| Crystal | Symmetry | Case | measured | Method | Magnetic moment [Bohr magnetons per atom] |
|---|---|---|---|---|---|
| Tl2NiSnTe4 | I-42m | (1 0 0) facet, film thickness 4.2 Å | - | PBEsol | 0.25 |
| WMoIrCo5 | Amm2 | - | - | r2SCAN | 0.46 |
| HfTiV2O8 | C222 | - | - | PBE | 0.17 |
| MnSe | Fm-3m | (0 0 1) facet, film thickness 10.2 Å | - | PBE | 2.06 |
| La4Ru2MnFeSi4 | I-42m | - | - | WC | 0.19 |
| bcc Fe | Im-3m | (001) surface, 9.9 Å film | - | PBEsol | 2.56 |
| L10 CoPd | - | - | CoPd (alloy, Fm-3m): saturation moment per atom 1.165 μB (magnetic induction) | PBEsol | 1.10 |
| MnFePdNi | Pmm2 | - | - | LDA | 1.76 |
| Hf3VO8 | C222 | - | - | PBEsol | 0.08 |
| CdI2-type FeBr2 | P-3m1 | 2D slab, 3L | - | r2SCAN | 1.33 |
| MnBi | P63/mmc | (10-10) facet, film thickness 14.6 Å | - | WC | 1.72 |
| tetrataenite (NiFe) | - | (1 0 1) facet, film thickness 10.3 Å | - | PBE | 1.67 |
| Heusler Ru2FeSn | - | (1 1 0) facet, film thickness 8.7 Å | - | PBEsol | 0.90 |
| CoNi | R-3m | (10-10) facet, film thickness 4.9 Å | - | PBEsol | 1.27 |
| CoCu | P-6m2 | (11-20) facet, film thickness 7.5 Å | - | PBE | 0.86 |
| AgP2VSe6 | C2 | - | saturation moment per atom 0.15 μB (isothermal magnetization) | PBE | 0.20 |